Simulation summary

Calculations on zinc-blende boron antimonide with r2SCAN+rVV10 yield a V/N of 17.9 Å³ per atom.
When K2Se (Fm-3m) is measured, the volume is 37.69 Å³/atom (diffraction). Calculations on antifluorite potassium selenide (space group Fm-3m) with MS2 yield a V/N of 37.5 Å³ per atom.